Simulation summary

crystal & space group & system & functional & volume [Å³ per atom] & expt. \\
\hline
Cu₃InY₂O₆ & C2/m & at 12 gigapascals & DFT-PBEsol & 13.5 & - \\
In2Ga2S5Se & C2 & -3% uniaxial strain along [100] & DFT-PBEsol & 20.3 & - \\
NaCu2 & Fd-3m & - & optB88-vdW & 16.0 & - \\
RbKO2 & C2/c & - & SCAN & 20.4 & - \\
Ga3InAs2Sb2 & Pmm2 & - & DFT (LDA) & 26.4 & - \\
AuTa & Cmme & at 10 gigapascals & r2SCAN+SOC & 16.7 & - \\
TaCr2 & Fd-3m & +2% uniaxial strain along [111] & DFT-r2SCAN & 13.7 & unstrained TaCr2 (P63/mmc): volume = 14.11 Å³/atom (diffraction) \\
NaSbS & P21/m & - & DFT-PBEsol & 28.2 & - \\
PdPtGeSi & Pmn2₁ & - & OFR2 & 15.5 & - \\
TaCsOI₃Br & P1 & - & HSE06+D3(BJ) & 31.9 & - \\
Sc2AlN3 & I4/mmm & +1.5% uniaxial strain along [001] & DFT-HSE06 & 10.5 & - \\
NbGaO₄ & C2/m & biaxially strained by -1.5% in the (001) plane & r2SCAN+D3(BJ)-ATM & 12.2 & unstrained NbGaO4 (C2): volume = 12.59 Å³/atom (diffraction) \\
Cs3Li2Cl5 & Imm2 & - & DFT-PBEsol & 28.2 & - \\
TlInRuH6 & P312 & - & DFT (LDA) & 11.8 & - \\
BiLi₂NaCl₆ & R3 & - & PET-OMat-S (machine-learned potential) & 24.5 & - \\
Ba3MgC4N8 & R-3m & - & PET-OMAD-S (machine-learned potential) & 17.1 & - \\
GaAl₃N₄ & P4̄3m & - & DFT (LDA) & 10.5 & - \\
Ga2SbTe2Se2 & Cm & - & DFT-r2SCAN & 30.2 & - \\
TaB2 & Pmmn & - & r2SCAN+SOC & 10.4 & TaB2 (P6/mmm): volume = 8.93 Å³/atom (diffraction) \\
scheelite-type HfSiO₄ & I4₁/a & biaxially strained by +2.4% in the (110) plane & DFT-r2SCAN & 10.0 & unstrained HfSiO4 (I41/amd): volume = 10.73 Å³/atom (diffraction) \\
AlGaIn₂Sb₂AsP & Cm & - & SevenNet-l3i5 (machine-learned potential) & 29.0 & - \\
NbOI₂ & C2 & - & r2SCAN+D3(BJ)-ATM & 27.5 & - \\
LaAgPt2Zn2 & Cccm & - & vdW-DF3-opt1 & 18.2 & - \\
Al₅Ru₃ & P4mm & - & MS-B86bl & 14.9 & - \\